Calculated properties

Q: What does GGA-PBEsol give for Zn$_{2}$HgSTe$_{2}$ [P3m1]?
A: The volume is 27.0 Å³/atom.

When unstrained Ti2N (I41/amd) is measured, the volume is 12.58 Å³/atom (diffraction).
Q: What does GGA-PBE give for δ′-Ti2N [I41/amd] (-0.8% biaxial strain in the (001) plane)?
A: The volume is 12.6 Å³/atom.

Q: What does rigid-ion Morse (force field) give for ordered ZnSn$_{0.5}$Ge$_{0.5}$O$_{3}$ [R3] (under biaxial strain of +0.8% in the (0001) plane)?
A: The volume is 10.3 Å³/atom.

Q: What does GGA-PBE give for TlMnO$_{3}$ [R3c]?
A: The volume is 11.6 Å³/atom.

Task: estimate the GGA-PBEsol result for Ge$_{7}$C$_{3}$ [Imm2].
Answer: volume 15.8 Å³/atom

Task: estimate the PET-OMat-S (machine-learned potential) result for Sc$_{2}$BN$_{3}$ [Immm].
Answer: volume 9.8 Å³/atom

Experimentally, TaCo2 (Fd-3m) has a volume of 12.59 Å³/atom (diffraction).
Q: What does EAM (force field) give for TaCo2 [Fd-3m]?
A: The volume is 13.0 Å³/atom.

Q: What does GGA-PBEsol give for ordered Sn$_{0.25}$Ge$_{0.75}$ [P$\bar{4}$m2] (under biaxial strain of +1% in the (110) plane)?
A: The volume is 26.0 Å³/atom.

Q: What does r²SCAN give for Al$_{2}$Zr$_{2}$O$_{7}$ [C2/m]?
A: The volume is 12.5 Å³/atom.

Experimentally, unstrained LaAs (Fm-3m) has a volume of 29.09 Å³/atom (diffraction).
Task: estimate the r²SCAN result for rock-salt lanthanum arsenide (under biaxial strain of -2% in the (001) plane).
Answer: volume 28.8 Å³/atom

Q: What does rigid-ion Morse (force field) give for Ba$_{2}$SrTi$_{3}$O$_{9}$ [Amm2] (remark: doubtful)?
A: The volume is 12.6 Å³/atom.

Task: estimate the GFN1-xTB (tight binding) result for ordered Sn$_{0.125}$Si$_{0.875}$C [R3m].
Answer: volume 11.5 Å³/atom